r2SCAN+U run on Mg2FeO4 [Cmmm] finished: G-modulus = 93 GPa, modulus of elasticity in tension = 228 GPa
r2SCAN+U run on Sr6Y3Cu8FeO22 [P2/m] finished: average volume per atom = 12.3 Å³/atom
HSE06+D3 run on P2O3F4 [Cmcm] finished: ΔE_f = -2.42 eV atom⁻¹
r²SCAN run on YCu4Al [Cmmm] finished: energy released in the reaction with solid sulfur = 3.37 eV per S atom, first-step mass gain due to S uptake = 9.9 %
the RPA on formation and cohesion (on r2SCAN's orbitals) run on Co7Zn [P-6m2] finished: RPA cohesive energy = 3.79 eV atom⁻¹
r²SCAN run on LaFe12B6 [R-3m] finished: net magnetization = 1.36 Bohr magnetons per atom
r²SCAN run on K2GeSe3 [P-1] finished: density ρ = 3.37 g/cc, ΔE vs. competing phases = -14 meV/atom, atomisation energy per atom = 3.21 eV atom⁻¹ [lab value: density 3.48 g/cm³ (triclinic, directly measured density)]
r²SCAN run on hexagonal OsB finished: density ρ = 16.18 g/cc, ΔE vs. competing phases = -16 meV/atom, atomisation energy per atom = 7.42 eV atom⁻¹, D(E_F) = 0.24 per eV per atom
r2SCAN+rVV10 run on CaPb3Te4 [Cmmm] finished: G-modulus = 26 GPa, modulus of elasticity in tension = 65 GPa
r2SCAN+U+rVV10 run on tavorite LiV(PO4)(OH) finished: G-modulus = 63 GPa, modulus of elasticity in tension = 156 GPa
the RPA on formation and cohesion (on r2SCAN's orbitals) run on BaHg8 [C2/m] finished: RPA formation energy = -0.201 eV atom⁻¹, RPA cohesive energy = 0.76 eV atom⁻¹
r2SCAN+U run on Y2Te5O13 [P-1] finished: average volume per atom = 15.6 Å³/atom
r²SCAN run on Mn5FeIr6 [Cmmm] finished: density ρ = 15.19 g/cc, ΔE vs. competing phases = 20 meV/atom, atomisation energy per atom = 5.70 eV atom⁻¹, D(E_F) = 0.57 per eV per atom
HSE06+D3 run on CuCr2O4 [I41/amd] finished: largest atom-resolved magnetic moment = 2.41 μ_B, magnetization = 0.00 T, energy gain of the FM state over the most stable alternative spin configuration = -16 meV per magnetic atom [lab value: ordered moment 2.61 μB (for Cr, the total of its ferrimagnetic and antiferromagnetic components, at 2 K, by neutron diffraction, on a powder), saturation moment per atom 0.071 μB (tetragonal spinel (c/a < 1), approximate)]
r²SCAN run on ScZr9Al2 [P4/mmm] finished: average volume per atom = 21.8 Å³/atom
r²SCAN run on Mg2Ir6B [Fm-3m] finished: theoretical electronic band gap = 0.00 eV
r²SCAN run on Ta3V7Si6 [P-62m] finished: largest atom-resolved magnetic moment = 1.13 μ_B, magnetization = 0.17 T, absolute DOS spin polarization at E_F = 13 %, energy gain of the FM state over the most stable alternative spin configuration = 11 meV per magnetic atom
r2SCAN+D4 run on P4O3S6 [P21/m] finished: bulk modulus B = 11 GPa
r2SCAN+rVV10 run on Ba5Bi2O2 [P4/mmm], (102) surface (remark: may be polar) finished: E_surf = 0.66 J/m^2
vdW-DF3-opt2 run on AuSeO3 [P-1] finished: average volume per atom = 15.5 Å³/atom
r²SCAN run on Mn3Al2B2 [Cmmm] finished: G-modulus = 98 GPa, modulus of elasticity in tension = 231 GPa
spin-polarised G0W0@HSE06 (with r2SCAN+U's spin-orbit coupling added) run on MgV5O10 [P1] finished: conduction-band-edge exchange splitting ΔE_ex (G₀W₀/HSE06 + SOC) = 0.30 eV, fundamental gap from one-shot GW on top of HSE06 including spin–orbit effects = 1.92 eV, offset of the lowest unoccupied d level above the conduction band edge from HSE06-based G₀W₀ including spin-orbit coupling = 0.00 eV
r²SCAN run on SrMg5Sn2 [Immm] finished: bulk modulus B = 41 GPa
r²SCAN run on HfTaN [P4/nmm] finished: bulk modulus B = 236 GPa